Formula & Symmetry & Theory & Calculated energy gap [eV] & expt. \\
\hline
SbI3Cl8 & #2 & HSE06 & 2.23 & - \\
HgZn3O4 & #15 & r2SCAN+rVV10 & 1.12 & - \\
HgTaF6 & #12 & HSE06 & 5.00 & - \\
KBiS2 & R-3m & r2SCAN+rVV10 & 1.78 & band gap 1.55 eV (powder, diffuse reflectance) \\
NiAs-type MnSe & P63/mmc & HSE06 & 2.21 & MnSe (NaCl type, Fm-3m): band gap 2.5 eV \\
Ca2YOF5 & Imm2 & r2SCAN & 5.84 & - \\
LiBa4Ta3O12 & #160 & PBEsol & 3.06 & - \\
GeWO4 & #15 & an optimally tuned hybrid with spin-orbit coupling & 4.24 & - \\